crystal  space group  system  theory  remark  result  measured
corundum-type Ti<sub>2</sub>O<sub>3</sub> (0001)  -  d<sub>slab</sub> = 9.3 Å  WC  -  workfunction 2.56 eV  Ti2O3 (R-3c): work function 3.9 eV (single crystal, (10-12) face, UHV cleaved)
Hf3ZrC4  Pmmm  Na substituting for Zr, 1 in 4  r²SCAN  -  DOS within ~0.4 eV of E<sub>F</sub> 0.245 states/eV per atom  -
Sc<sub>3</sub>InN<sub>4</sub>  Pm-3m  neutral missing N atom (next to 6 Sc), 32-atom supercell, elemental reference states  LDA  -  defect formation enthalpy ΔH<sub>f</sub> 4.37 eV  -
SnBiSbTe<sub>4</sub>  R3m  ultrathin sheet, thickness of 2 layers  HSE  -  theoretical band gap E<sub>g</sub> 0.69 eV  -
rutile-type SiO<sub>2</sub>  -  F atom occupying an O lattice site, doped with 25% fluorine  GGA-PBE  doubtful  total spin moment per cell 0.200 μB; maximum spin magnetic moment on a single atom 0.055 μB  -
SrAgAs  P6<sub>3</sub>/mmc  -  GGA-PBEsol  -  lattice constant a 4.490 angstrom; lattice parameter c 8.293 angstrom  a = 4.528, c = 8.294 Å (powder XRD)
CoNi (10-10)  R-3m  d<sub>slab</sub> = 4.2 Å  optB88-vdW  -  net spin moment 1.25 μ_B/atom  -
TeSe<sub>2</sub>  C2  -  r2SCAN+D3(BJ)  doubtful  lattice constant a 7.638 angstrom; lattice constant b 4.255 angstrom  -
InGa<sub>7</sub>As<sub>8</sub>  P1  neutral missing Ga atom (site 6 of 7), 32 atoms per supercell  r²SCAN  -  theoretical largest gap near E<sub>F</sub> 0.721 eV; theoretical HOMO-LUMO energy gap ΔE<sub>HL</sub> 0.000 eV  -
Ga<sub>3</sub>PAsSb  P3m1  Te atom occupying a Sb lattice site, doped with 25% tellurium  r²SCAN  -  DOS within ~0.4 eV of E<sub>F</sub> 0.151 states/eV per atom  -
Na2SbNbO6  Fm-3m  -  GW (G0W0 from PBE)  -  theoretical band gap E<sub>g</sub> 4.13 eV  -
Hg<sub>2</sub>MgSeTe<sub>2</sub> (100)  I-4m2  d<sub>slab</sub> = 6.9 Å  HSE  -  valence band maximum below the vacuum level 5.69 eV  -
BiSbTe3  -  sheet  HSE  -  theoretical band gap E<sub>g</sub> 1.17 eV  -
MnFe<sub>2</sub>Pt<sub>3</sub>Ni<sub>6</sub>  Pmm2  -  PET-OMat-S (machine-learned potential)  -  Voigt–Reuss–Hill shear modulus 90.86 GPa; aggregate Young's modulus Y (VRH) 227.5 GPa; Voigt-Reuss-Hill Poisson ratio ν<sub>VRH</sub> 0.252  -
chalcopyrite MgSiAs<sub>2</sub>  I-42d  Ge atom occupying an As lattice site, substituted fraction x = 1/16  r²SCAN  -  ΔE<sub>sub</sub> 1.67 eV  -
CaCdC<sub>2</sub>O<sub>6</sub>  R-3  -  PBEsol+D3  -  reciprocal of the direction-averaged inverse hole effective mass 1.862 m0  -